compound & space group & system & functional & remark & result & experiment \\
\hline
K2AgCl & Cmcm & - & SevenNet-0 (machine-learned potential) & doubtful: it relaxed to a cell whose proportions differ from the given one's by over 8% & shear modulus (VRH average) 6.05 GPa; modulus of elasticity (Hill average) 15.21 GPa; isotropic Poisson ratio (VRH) 0.258; isotropic aggregate V$_P$ 2.756 km s⁻¹; S-wave velocity of the polycrystalline material 1.574 km s⁻¹; elastic Debye temperature θ$_D$ 155.3 K & - \\
orthorhombic In$_2$AlSb$_3$ & Cmcm & - & DFT (PBEsol) & - & configurational energy (I4/mmm ordering taken as zero) -18.94 meV/atom & - \\
Ca2Al3GaTe8 & C2 & - & PET-OMAD-S (machine-learned potential) & doubtful: it relaxed to a cell whose proportions differ from the given one's by over 8% & average volume per atom 31.9 Å^3/atom & - \\
triclinic C$_{18}$H$_{12}$P$_4$ & P$\bar{1}$ & - & r²SCAN+D4+SOC & - & effective mass of electrons 1.17 m0 & - \\
hexagonal Pb$_8$SSe$_7$ & P$\bar{6}$m2 & - & MS1 & - & direction-averaged hole mass m$_h$ (harmonic mean) 0.242 m0 & - \\
TiSn2Pt2Se10 & P3m1 & +2.4% uniaxial strain along [1-100], other dimensions held & vdW-DF2 & doubtful: the cells may differ in a second way, such as a distortion that only some of them made, so their differences needn't come from the stated change & strain energy 2.898 meV/atom; uniaxial tensile stress (negative in compression) 1.918 GPa & - \\
tetragonal MnCoZn$_2$ & I4/mmm & at 3 GPa & SevenNet-l3i5 (machine-learned potential) & doubtful: it relaxed to a cell whose proportions differ from the given one's by over 8% & shear modulus (VRH average) 50.48 GPa; modulus of elasticity (Hill average) 137.1 GPa; elastic constant C$_{11}$ 210.5 GPa; elastic constant C$_{12}$ 134.5 GPa; elastic constant C$_{13}$ 145.6 GPa; elastic constant C$_{33}$ 176.9 GPa & - \\
orthorhombic BaSrCdP$_2$ & Cmc2$_1$ & on the lattice of BaSrZnP2 & hybrid DFT (HSE06) & - & calculated E$_g$ (direct) 1.657 eV & - \\
low-temperature monoclinic barium bismuthate & P2$_1$/c & - & MACE-MPA-0 (machine-learned potential) & - & average volume per atom 17.2 Å^3/atom & volume = 16.36 Å³/atom (diffraction) \\
Pb3Ge5Se2Te6 & Cm & -0.5% uniaxial strain along [100] & DFT (r2SCAN) & - & unit-cell edge length a 7.882 Å; cell length b 4.281 Å; c-axis lattice parameter 28.20 Å; mass density 6.671 g cm⁻³; average nearest-neighbor distance 2.812 Å; d$_{min}$(Ge–first shell) 2.561 Å & - \\
triclinic C$_6$H$_{16}$Al$_2$Cl$_4$N$_2$ & P$\bar{1}$ & at 1.5 GPa & r²SCAN+D3(BJ) & - & average volume per atom 10.2 Å^3/atom & - \\
monoclinic Ba$_4$CuNiF$_{12}$ & C2/m & - & DFT (PBEsol) & doubtful & largest atomic spin magnetic moment 1.463 Bohr magnetons & - \\
monoclinic C$_2$As$_2$F$_{12}$N$_2$Te$_4$ & P2$_1$/c & at 8 GPa & HSE06+D3(BJ) & doubtful: the cell isn't fully relaxed & effective mass of electrons 0.75 m0 & - \\
Cu3Au-type Ni$_3$In & - & +5.4% shear strain between [110] and [001] & WC & - & magnetic moment 0.12 μ_B/atom & - \\
rhombohedral Y$_2$SiSe & R$\bar{3}$m & - & TM & - & average volume per atom 24.2 Å^3/atom & - \\
monoclinic As$_2$Sb$_2$Se$_3$Te$_3$ & P2/m & - & DFT (LDA) & - & average volume per atom 26.9 Å^3/atom & - \\
monoclinic Hf$_2$Zr$_2$Se$_7$Te & Pm & +1.5% uniaxial strain along [100], other dimensions held & HSE06+D3 & - & average nearest-neighbor distance 2.687 Å; d$_{min}$(Hf–first shell) 2.645 Å; maximum first-shell Hf–neighbour separation r$_{max}$ 2.876 Å & - \\
tetragonal In$_4$GaP$_5$ & I$\bar{4}$ & - & PET-OMat-S (machine-learned potential) & - & compression modulus 61 GPa & - \\
rhombohedral Si$_5$CSn$_4$ & R3m & - & PET-OMAD-S (machine-learned potential) & - & shear modulus (VRH average) 34.25 GPa; modulus of elasticity (Hill average) 88.39 GPa; elastic constant C$_{11}$ 118.4 GPa; elastic constant C$_{12}$ 43.96 GPa; elastic constant C$_{13}$ 41.86 GPa; elastic constant C$_{33}$ 141.5 GPa & - \\
AlGaTe2 & Cm & - & GLLB-SC & - & direction-averaged hole mass m$_h$ (harmonic mean) 0.368 m0 & - \\
FeAuPdMn & I-4m2 & - & OFR2 & - & calculated bandgap 0.00 eV & - \\
A15 V$_3$Au & Pm$\bar{3}$n & -1% uniaxial strain along [001] & CHGNet 0.3.0 (machine-learned potential) & - & strain energy 0.509 meV/atom; uniaxial tensile stress (negative in compression) -1.235 GPa & - \\
tetragonal chlorine & I4/mmm & - & r²SCAN+rVV10 & - & electronic DOS in a window of about ±0.2 eV centered on the Fermi energy 0.406 states/eV per atom; avg. Fermi velocity v$_F$ 12.22 10⁵ m/s & - \\
tetragonal indium bismuthide & P4/mmm & - & rSCAN & - & electronic DOS in a window of about ±0.2 eV centered on the Fermi energy 0.557 states/eV per atom & - \\
trigonal Zr$_2$Nb$_2$CN & P3m1 & - & r²SCAN+rVV10 & - & calculated bandgap 0.00 eV & - \\
monoclinic Mg$_2$Pb$_4$I$_{11}$Br & Pm & - & rVV10 & - & direction-averaged hole mass m$_h$ (harmonic mean) 0.696 m0; shear modulus (VRH average) 7.42 GPa; modulus of elasticity (Hill average) 19.49 GPa; isotropic Poisson ratio (VRH) 0.313 & - \\
tetragonal BeCu$_2$HfTe$_4$ & I$\bar{4}$ & - & PET-MAD-S 1.6 (machine-learned potential) & - & shear modulus (VRH average) 12.70 GPa; modulus of elasticity (Hill average) 35.41 GPa; elastic constant C$_{11}$ 64.28 GPa; elastic constant C$_{12}$ 50.10 GPa; elastic constant C$_{13}$ 50.29 GPa; elastic constant C$_{33}$ 72.18 GPa & - \\
orthorhombic Ga$_3$AlPAs$_3$ & Pmm2 & -1.5% uniaxial strain along [100] & PBEsol+D3(BJ) & - & calculated bandgap 0.99 eV & - \\
monoclinic BaTiS$_4$ & C2/c & +2% biaxial strain in the (100) plane & hybrid DFT (HSE06) & - & calculated bandgap 2.22 eV & - \\
Sr3V2O8 & C2 & - & DFT (r2SCAN) & doubtful & direction-averaged hole mass m$_h$ (harmonic mean) 2.081 m0 & - \\
CrMnPt4Al2 & P4/mmm & - & hybrid DFT (HSE06) & not the ground state & average volume per atom 14.7 Å^3/atom & - \\
ScHfAu4Si2 & Amm2 & -0.8% biaxial strain in the (001) plane & r²SCAN-L & - & electronic DOS in a window of about ±0.2 eV centered on the Fermi energy 0.275 states/eV per atom & - \\